DFT results

CsAuMgTe$_{2}$ [Cmme] (biaxially strained by +3% in the (010) plane) was studied in DFT-r2SCAN, where its lowest q = 0 optical phonon frequency ν$_{opt}$ (minus sign if imaginary) equals 10.58 cm-1. Within DD-r2SCANH+SOC, CsKAuP [Ama2] is found to have a computed minimum direct band gap of 1.986 eV. Within r2SCAN+rVV10, ScAgSe$_{2}$ [P$\bar{3}$m1] is found to have a computed minimum direct band gap of 1.491 eV. Ta2VB4 [Immm] was studied in DFT-HSE06 (remark: without LO-TO splitting), where its maximum zone-center phonon frequency (no LO-TO splitting) equals 957 cm-1. Within MACE-MPA-0+D3(BJ) (machine-learned potential), K2NiF4-type Ca$_{2}$SiO$_{4}$ (uniaxial [110] strain of +2.4%, laterally clamped) is found to have an E(ε) − E(0) of 6.263 meV per atom and a uniaxial normal stress (compression negative) of 7.536 GPa. Mg2AgGaSe4 [I-42m] (+2.25% shear strain between [100] and [001]) was studied in DFT-PBEsol, where its computed minimum direct band gap equals 1.302 eV. Within OFR2, Rb$_{2}$SrCd$_{2}$O$_{4}$ [C2/m] (remark: doubtful) is found to have a hole effective mass (harmonic mean over directions) of 1.541 m_0. Within DFT-PBEsol, Sn$_{3}$Pb$_{3}$Si$_{2}$ [P3m1] is found to have a bulk modulus of 42 GPa. MnFeInGa [Pmmm] (-3% (010) biaxial strain, out-of-plane dimension fixed) was studied in DFT-HSE06, where its computed band gap E$_{g}$ equals 0.00 eV. Ir$_{2}$InAl [P4/mmm] was studied in WC, where its electronic density of states near the Fermi level (within about 0.2 eV) equals 0.329 states/eV per atom and its ⟨v$_{F}$⟩ equals 7.226 10⁵ m/s. FePb2 [I4/mcm] was studied in DFT-HSE06 (remark: doubtful: the result may have an error that comes from the set-up or the analysis), where its lowest q = 0 optical phonon frequency ν$_{opt}$ (minus sign if imaginary) equals -417.7 cm-1. Within DFT-PBEsol, BaRh2P2 [I4/mmm] is found to have a bulk modulus of 97 GPa. Within HISS, In$_{4}$Bi$_{3}$Sb [P$\bar{4}$3m] is found to have a computed band gap E$_{g}$ of 0.00 eV. BaSrCdAs$_{2}$ [Cmc2$_{1}$] was studied in DFT (LDA), where its computed band gap E$_{g}$ equals 0.61 eV. Fe$_{5}$SiAs [P4/mmm] (biaxially strained by -2% in the (001) plane) was studied in PBEsol+SOC, where its electronic density of states near the Fermi level (within about 0.2 eV) equals 1.085 states/eV per atom, its largest atomic spin magnetic moment equals 2.109 μ_B and its maximum absolute site-resolved orbital moment m$_{orb}$ equals 0.056 μ_B. Ag4C2S5O [P1] was studied in DFT (LDA) (remark: doubtful: it includes the strain energy of another functional's geometry), where its energy of mixing ΔE$_{mix}$ (reference states: Ag$_{2}$CO$_{3}$ and Ag$_{2}$CS$_{3}$, both in space group P21/m) equals 5.734 meV per atom. Within DFT-r2SCAN, VAl [Cmmm] is found to have an a of 3.566 Å, a length of lattice vector b of 3.898 Å, a c lattice constant of 4.036 Å, a ρ of 4.613 g cm⁻³ and an average nearest-neighbor distance ⟨d$_{NN}$⟩ of 2.642 Å. TiCu$_{7}$ [Fm$\bar{3}$m] was studied in PBEsol+SOC, where its total magnetic moment per atom equals 0.09 μB per atom. Within DFT-HSE06, chalcopyrite MgSiAs2 [I-42d] (at 2 GPa) is found to have a computed minimum direct band gap of 1.722 eV. Experimentally, MgSiAs2 (I-42d) at ambient pressure has a band gap of 1.83 eV. Within optB88-vdW, Sc$_{2}$InGaS$_{6}$ [Pm] is found to have a hole effective mass (harmonic mean over directions) of 0.749 m_0, a Voigt–Reuss–Hill shear modulus of 12.35 GPa, a VRH-averaged elastic modulus E of 32.40 GPa, a frequency of the highest optical mode at Γ in the computed cell of 377.6 cm-1 and a ν$_{H}$ of 0.312. MgTe [R$\bar{3}$m] was studied in HSE06+D3(BJ), where its average volume per atom equals 30.5 Å^3/atom. As measured, MgTe (P63mc) has a volume of 33.00 Å³/atom (diffraction). Ba3SrTaNbSe9 [P3m1] was studied in MACE-MPA-0 (machine-learned potential), where its average volume per atom equals 31.9 Å^3/atom. AgCu2Sn4 [R-3m] was studied in DFT-r2SCAN, where its formation enthalpy equals 0.07 eV per atom. Within DFT-r2SCAN, HgIn$_{4}$P$_{4}$Se [R3m] is found to have a hole effective mass (harmonic mean over directions) of 0.159 m_0. Rh$_{2}$As [Fm$\bar{3}$m] was studied in DFT-HSE06, where its average volume per atom equals 15.1 Å^3/atom. VInSbF6 [P3] was studied in TASK, where its total magnetic moment per atom equals 0.33 μB per atom. Within DFT (LDA), AlGa$_{2}$PAs$_{2}$ [I$\bar{4}$m2] (remark: doubtful: it includes the strain energy of another functional's geometry) is found to have a formation enthalpy of -0.38 eV per atom. Na$_{2}$MgSiS$_{4}$ [I$\bar{4}$2m] was studied in r2SCAN+D3(BJ)-ATM, where its ε$_{s}$ equals 10.8. Within r2SCAN+D3(BJ), BaMgB2O5 [C2, #5] (-1% biaxial strain in the (100) plane) is found to have an E(ε) − E(0) of 0.935 meV per atom and an average in-plane stress (tensile positive) of -1.176 GPa. MgCu$_{2}$GeTe$_{4}$ [I$\bar{4}$2m] was studied in DFT-HSE06, where its average volume per atom equals 28.6 Å^3/atom. Within PET-OMat-S (machine-learned potential), MgCd$_{7}$S$_{8}$ [P3m1] is found to have an average volume per atom of 25.8 Å^3/atom. Sc$_{2}$SbS [R3m] was studied in DFT-PBEsol, where its elastic stiffness c13 equals 59.41 GPa, its elastic stiffness c33 equals 169.4 GPa, its elastic stiffness c44 equals 49.50 GPa, its direction-averaged Drude plasma frequency equals 2.830 eV, its ħω_p,ab equals 3.213 eV and its c-axis Drude plasma frequency equals 1.838 eV.